{"formula": "trigonal IrGe₄", "sg": "P3₁21", "case": "Zn substitutional on Ir, 1 in 6", "xc": "r2SCAN", "unit cell dimension a [Å]": 6.247, "length of lattice vector c [Å]": 7.869, "average distance from the dopant site to its 8 nearest neighbors [Å]": 2.671, "ΔV_atom/V_atom [%]": 1.252}
{"formula": "monoclinic AuGaS₂", "sg": "Cc", "xc": "PBEsol", "remark": "without LO-TO splitting", "top zone-centre optical mode [1/cm]": 393}
{"formula": "orthorhombic Sr₂MgBi₂", "sg": "Cmc2₁", "case": "(110)-oriented surface, 18.8 Å film", "xc": "PET-MAD-S 1.6 (machine-learned potential)", "surface energy per unit area [J m-2]": 0.8}
{"formula": "CuO", "sg": "P42/mmc", "case": "As substituting for Cu, 1 in 16", "xc": "GAM", "density of states within about 0.4 eV of the Fermi energy [states/eV per atom]": 0.636}
{"formula": "tetragonal Fe₂RhAu", "sg": "I4/mmm", "case": "(100)-oriented surface, 3.8 Å film", "xc": "r2SCAN", "calculated energy band gap [eV]": 0.0}
{"formula": "IrNiSe4", "sg": "C2/m", "case": "sheet, 3 layers", "xc": "HSE06+D3(BJ)", "E_vac − EF [eV]": 5.7}
{"formula": "stannite-type Cu₂HgSnTe₄", "case": "Tl substitutional on Hg, 1 in 5", "xc": "r2SCAN+D3(BJ)", "calculated energy gap between occupied and unoccupied states [eV]": 0.000}
{"formula": "Sr3V2O8", "sg": "R-3m", "case": "Sn substituting for V, 12.5% Sn", "xc": "PBEsol", "remark": "doubtful: the cell's symmetry or starting geometry may have kept it from a lower structure", "maximum local spin moment [μ_B]": 0.256}
{"formula": "monoclinic Zr₄Mo₄SiGe₃", "sg": "Pm", "xc": "PBEsol", "E_form [eV/atom]": -0.7}
{"formula": "L10 VIr", "sg": "P4/mmm", "case": "Fe substituting for Ir, 1 in 16", "xc": "PET-OMat-S (machine-learned potential)", "ΔE_sub [eV]": 1.0}
{"formula": "orthorhombic Pd₂SnP", "sg": "Pnma", "case": "As substitutional on P, 1 in 8", "xc": "SevenNet-l3i5 (machine-learned potential)", "ΔE_sub [eV]": 0.1}
{"formula": "NiRhCo8Pt", "sg": "Cm", "xc": "r2SCAN", "mean atomic volume [Å^3/atom]": 12}
{"formula": "tetragonal RhSn₂", "sg": "I4/mcm", "case": "(101)-oriented surface, 6.4 Å film", "xc": "r2SCAN", "E_vac − EF [eV]": 4.4}
{"formula": "orthorhombic Ba₂TiSnO₆", "sg": "Pmm2", "case": "S substitutional on O (site 1 of 5), 1 in 24", "xc": "r2SCAN+rVV10", "ΔE_sub [eV]": 3.9}
{"formula": "triclinic Li₃IrO₄", "sg": "P1̄", "xc": "HSE06", "calculated widest DOS gap near the Fermi level EF [eV]": 2.138, "calculated energy gap between occupied and unoccupied states [eV]": 2.138, "maximum local spin moment [μ_B]": 0.980}
{"formula": "2H-TaS₂", "xc": "rVV10", "density of states within about 0.4 eV of the Fermi energy [states/eV per atom]": 0.658}
{"formula": "Fe2CoRu5Ga8", "sg": "I4/mmm", "xc": "BEEF-vdW", "density of states within about 0.4 eV of the Fermi energy [states/eV per atom]": 0.777, "near-EF spin polarization [%]": -30.99, "maximum local spin moment [μ_B]": 1.947}
{"formula": "Hf4AuGeN2", "sg": "P-6m2", "case": "(11-20) surface, 8.0 Å film", "xc": "PBEsol", "surface energy per unit area [J m-2]": 2.0}
{"formula": "Ca3IrAl3Si2", "case": "(10-10) film, about 12 Å thick (on the ordered crystal's own axes), with Ba for the outermost Ca", "xc": "r2SCAN", "E_vac − EF [eV]": 2.1}
{"formula": "ScHfPt4Si2", "sg": "Amm2", "case": "neutral Hf-on-Pt antisite (site 2 of 2), 32-atom cell", "xc": "PBEsol", "density of states within about 0.4 eV of the Fermi energy [states/eV per atom]": 0.385}
{"formula": "trigonal BiSF", "sg": "P3m1", "case": "two-dimensional structure, 2 layers", "xc": "r2SCAN+D3(BJ)", "avg. NN distance rNN [Å]": 2.554, "out-of-plane distance between the outermost atoms [Å]": 7.315}
{"formula": "monoclinic CdSnO₂", "sg": "P2₁/m", "case": "Sb substitutional on Sn (site 1 of 2), 1 in 8", "xc": "r2SCAN+D3(BJ)", "unit cell dimension a [Å]": 6.092, "lattice constant b [Å]": 5.655, "length of lattice vector c [Å]": 7.689, "average distance from the dopant site to its 4 nearest neighbors [Å]": 2.082, "ΔV_atom/V_atom [%]": 1.255}
{"formula": "RbNbS3", "sg": "Cmc21", "case": "(010) surface, 12.2 Å film", "xc": "HSEsol", "conduction band minimum below the vacuum level [eV]": 4.6}
{"formula": "tetragonal Cs₂CuAuI₆", "sg": "I4/mmm", "case": "(100)-oriented surface, 8.1 Å film", "xc": "r2SCAN", "conduction band minimum below the vacuum level [eV]": 5.0}
{"formula": "monoclinic RbGeF₂Cl", "sg": "P2₁/m", "case": "Te substitutional on Cl, 1 in 6", "xc": "r2SCAN", "unit cell dimension a [Å]": 5.270, "lattice constant b [Å]": 6.065, "length of lattice vector c [Å]": 7.751, "average distance from the dopant site to its nearest neighbor [Å]": 2.715, "ΔV_atom/V_atom [%]": 1.533}
{"formula": "orthorhombic MgAu₆Zn₅", "sg": "Immm", "case": "(001)-oriented surface, 6.6 Å film", "xc": "BEEF-vdW", "E_vac − EF [eV]": 4.8}
{"formula": "tetragonal PdF₄", "sg": "I4₁md", "xc": "HSE06", "unit cell dimension a [Å]": 6.586, "length of lattice vector c [Å]": 6.006, "mass density [g/cm^3]": 4.651, "avg. NN distance rNN [Å]": 1.870, "average bond length from Pd to its 6 closest atoms [Å]": 1.931}
{"formula": "rhombohedral Co₄Pt₂Cu", "sg": "R3̄m", "xc": "PBEsol", "mean atomic volume [Å^3/atom]": 12}
{"formula": "scheelite-type ZrGeO₄", "xc": "rigid-ion Morse (force field)", "mean atomic volume [Å^3/atom]": 11, "experiment": "volume = 10.41 Å³/atom (diffraction)"}
{"formula": "orthorhombic SrLaAuSTe₂", "sg": "Cmcm", "case": "(010)-oriented surface, 21.6 Å film", "xc": "LDA", "ionization potential [eV]": 3.9}
{"formula": "tetragonal Ti₃VRu₈Ni₄", "sg": "I4/mmm", "xc": "r2SCAN", "E_form [eV/atom]": -0.3}
{"formula": "rhombohedral V₆Au", "sg": "R3̄", "case": "(101̄0)-oriented surface, 9.7 Å film", "xc": "r2SCAN+D3(BJ)-ATM+SOC", "remark": "doubtful: it includes the strain energy of another functional's geometry", "surface energy per unit area [J m-2]": 2.8}